According to AM05, CaPt₃B (calcium platinum boride) [P4mm] has a density of states N(E) averaged over approximately EF ± 0.2 eV of 0.331 states/eV per atom.

According to SG4, ZnCd3Hg2Se4Te2 [Cm] (remark: doubtful: it includes the strain energy of another functional's geometry) has an E_f of -0.4 eV/atom.

At the PET-MAD-S 1.6 (machine-learned potential) level, CsRbTeF₆ [P3] shows a volume per atom of 19 A^3/atom.

At the PBEsol level, Sb2AlP2As [P-3m1] shows a volume per atom of 20 A^3/atom.

According to r²SCAN+rVV10, orthorhombic germanium(II) sulfide [Pnma] (uniaxial strain ∥ [001]: -1.6%) (remark: without LO-TO splitting) has a highest phonon wavenumber at q = 0 (without LO–TO splitting) of 335 cm^-1.

At the PBEsol level, Ti₅HfSb₂ (titanium hafnium antimonide) [P4̄m2] shows an E_f of -0.4 eV/atom.

According to PET-OMat-S+D3(BJ) (machine-learned potential), CdGePSb [I2₁2₁2₁] has a bulk modulus B0 of 53 GPa.

At the r2SCAN level, C40 tungsten silicide ((101̄0)-plane biaxial strain: +2%, cell clamped out of plane) shows a lowest zone-center optical phonon frequency (negative if imaginary) of 147.3 cm^-1.

At the PET-OMAD-S (machine-learned potential) level, Co₂SnSi₂ (cobalt tin silicide) [P3̄m1] shows a lowest zone-center optical phonon frequency (negative if imaginary) of 68.20 cm^-1.

At the HSEsol level, 2H-CuAlO2 [P63/mmc] shows a calculated lowest direct band-gap energy E_dir of 3.868 eV.

At the BEEF-vdW level, intermetallic ZnSn₅ [Cmmm] shows an E_f of 0.1 eV/atom.

According to vdW-DF-C09, NbV₃C₄ (niobium vanadium carbide) [Pmm2] has a volume per atom of 12 A^3/atom.

According to PBEsol, NaPS₂ [C2/c] has a D_calc of 2.331 g/cm³, a mean NN distance of 2.304 angstrom, a cell length a of 7.681 angstrom, a cell length b of 8.244 angstrom, a lattice constant c of 6.179 angstrom and a β (conventional cell) of 120.7 °.

According to WC, MoSi₅C₆ [P3m1] (remark: doubtful: it includes the strain energy of another functional's geometry) has an E_f of -0.1 eV/atom.

According to r2SCAN, Zr₃Sb₂ (zirconium antimonide) [R3̄m] has a volume per atom of 25 A^3/atom.

According to GLLB-SC, In2Al2PAs3 [P3m1] has a calculated lowest direct band-gap energy E_dir of 1.578 eV.

According to PBEsol, CsLiGeF6 [P312] has a bulk modulus B0 of 26 GPa.

At the r2SCAN level, intermetallic NbTiZnIn [P4mm] shows a ρ(300 K) of 18 μΩ·cm.

According to HSE06, intermetallic Ti₄LiCu [Cmmm] has a calculated Eg of 0.0 eV.

According to HSE06, HfSnO₄ (hafnium tin oxide) [I4₁/amd] (remark: without LO-TO splitting) has a highest phonon wavenumber at q = 0 (without LO–TO splitting) of 876 cm^-1.

According to HSE06, HfSi₅Mo₂Ru₄ [I4/mmm] has a volume per atom of 13 A^3/atom.

According to HSE06, Ag2Sn3 [P-3m1] (remark: without LO-TO splitting) has a highest phonon wavenumber at q = 0 (without LO–TO splitting) of 118 cm^-1.

According to PBEsol, chalcopyrite AgGaS2 [I-42d] (+2.4% uniaxial strain along [110]) (remark: without LO-TO splitting) has a highest phonon wavenumber at q = 0 (without LO–TO splitting) of 352 cm^-1. When unstrained AgGaS2 (I-42d) is measured, the highest zone-centre phonon is 368.3 cm⁻¹ (E(TO) mode).

According to LDA, intermetallic Zr₂Ni₂Ga [Cmmm] (remark: doubtful: it includes the strain energy of another functional's geometry) has an E_f of -0.6 eV/atom.